{"compound": "In2GaTe4", "space_group": "P3m1", "method": "PBE+D3(BJ)", "density of electronic states g(E) within roughly 0.2 eV on either side of the Fermi level [states/eV per atom]": 0.470}
{"compound": "HfSnO4", "space_group": "Cmmm", "system": "neutral Hf-on-Sn antisite, under +1.6% of biaxial strain in the (100) plane ({110} on the underlying tetragonal axes), 24-atom cell", "method": "SCAN", "calculated largest Eg near the Fermi energy [eV]": 2.682, "calculated HOMO-LUMO gap [eV]": 2.682}
{"compound": "Zn2NiMn", "space_group": "P4/mmm", "system": "(110) facet, thickness t = 5.6 Å", "method": "LDA", "workfunction [eV]": 4.77}
{"compound": "Pb4TeSe3", "space_group": "Pm-3m", "method": "GFN1-xTB (tight binding)", "G_VRH [GPa]": 49.20, "E_Hill [GPa]": 126.3, "ΔH_mix relative to PbSe (Fm-3m) and PbTe (Fm-3m) [meV per atom]": 33.24, "polycrystalline Poisson's ratio ν (Hill average)": 0.284, "vL (polycrystal) [km/s]": 4.232, "aggregate shear-wave velocity VS [km/s]": 2.324}
{"compound": "NbTaC2", "space_group": "R-3m", "system": "(10-10) facet, thickness t = 5.5 Å", "method": "vdW-DF-cx", "density of electronic states g(E) within roughly 0.2 eV on either side of the Fermi level [states/eV per atom]": 0.376}
{"compound": "Zn4MgTe5", "space_group": "R3m", "method": "PET-OMat-S (machine-learned potential)", "formation enthalpy [eV/atom]": -0.55}
{"compound": "InScYN3", "space_group": "Imm2", "method": "r2SCAN", "volume per atom [Å3/atom]": 12.9}
{"compound": "Be4HfTi3Si4", "space_group": "P2/m", "system": "Nb substituting for Ti (site 3 of 3), 1 in 6", "method": "PET-OMAD-S (machine-learned potential)", "substitution energy E_sub [eV]": 0.21}
{"compound": "1T-hafnium diselenide", "system": "Bi at the Se position (Bi_Se), 1 out of 18", "method": "r2SCAN+D3(BJ)", "remark": "doubtful", "substitution energy E_sub [eV]": 3.14}
{"compound": "NaBi", "space_group": "P4/mmm", "system": "(110) surface, 9.6 Å film", "method": "PBE+D3", "workfunction [eV]": 3.05}
{"compound": "HgMgSe2", "space_group": "R3m", "system": "As at the Se position (As_Se) (next to 1 Hg and 3 Mg), 12.5% As-doped", "method": "r2SCAN+rVV10", "calculated largest Eg near the Fermi energy [eV]": 0.485, "calculated HOMO-LUMO gap [eV]": 0.000}
{"compound": "SnGeBr2I2", "space_group": "P2/m", "system": "ultrathin sheet, 3L", "method": "rVV10", "electron affinity (EA) [eV]": 4.45}
{"compound": "AlBP2", "space_group": "C2/m", "system": "(100) facet, thickness t = 5.9 Å", "method": "PBEsol", "workfunction [eV]": 4.82}
{"compound": "α-titanium nitride iodide", "system": "ultrathin sheet, 3L", "method": "PBE+D3(BJ)", "remark": "doubtful: the k-mesh, or the interpolation on it, may be too coarse", "workfunction [eV]": 5.32}
{"compound": "Ga2Al2N3P", "space_group": "P3m1", "system": "(11-20) surface, 6.6 Å film", "method": "LDA", "ionisation energy [eV]": 5.26}
{"compound": "AlFeF5", "space_group": "Immm", "system": "(100) facet, thickness t = 3.6 Å", "method": "PBE", "ionisation energy [eV]": 5.35}
{"compound": "Cs2CdClF3", "space_group": "Immm", "method": "PBE", "remark": "doubtful: the cell and its end members may not have kept one structure", "ΔH_mix relative to Cs2CdCl4 (I4/mmm) and Cs2CdF4 (I4/mmm) [meV per atom]": 71.50}
{"compound": "Y5Gd", "space_group": "Amm2", "method": "SevenNet-l3i5 (machine-learned potential)", "remark": "without LO-TO splitting", "maximum zone-center phonon frequency (no LO-TO splitting) [cm^-1]": 109}
{"compound": "Ni2CoRuSi8", "space_group": "P2/m", "system": "Al at the Ni position (Al_Ni) (site 2 of 2), 1 out of 4", "method": "PET-OMat-S (machine-learned potential)", "substitution energy E_sub [eV]": 2.47}
{"compound": "AlGaNAs", "space_group": "P3m1", "system": "(11-20) facet, thickness t = 7.0 Å", "method": "RPBE", "remark": "doubtful: it includes the strain energy of another functional's geometry", "surface energy [J m⁻²]": -0.27}
{"compound": "C", "space_group": "R-3m", "system": "sheet, 4 layers", "method": "rev-vdW-DF2", "remark": "doubtful", "workfunction [eV]": 4.44, "experiment": "C (graphene, P63/mmc): work function = 4.39 eV (monolayer, threshold X-PEEM)"}
{"compound": "MgSr2H6", "system": "slab model of the (10-10) surface, ~9 Å thick, indexed on the ordered crystal's axes, outermost H replaced by Br", "method": "HSE06@PBE", "ionisation energy [eV]": 5.19}
{"compound": "Al2BAs3", "space_group": "P3m1", "system": "Si substituting for B (site 2 of 2), 1 in 6", "method": "r2SCANh", "remark": "doubtful", "M_tot per cell [Bohr magnetons]": 0.500, "maximum spin magnetic moment on a single atom [Bohr magnetons]": 0.087}
{"compound": "HgZnS2", "space_group": "R3m", "system": "(11-20) surface, 8.1 Å film", "method": "HSE06@PBE", "ionisation energy [eV]": 6.60}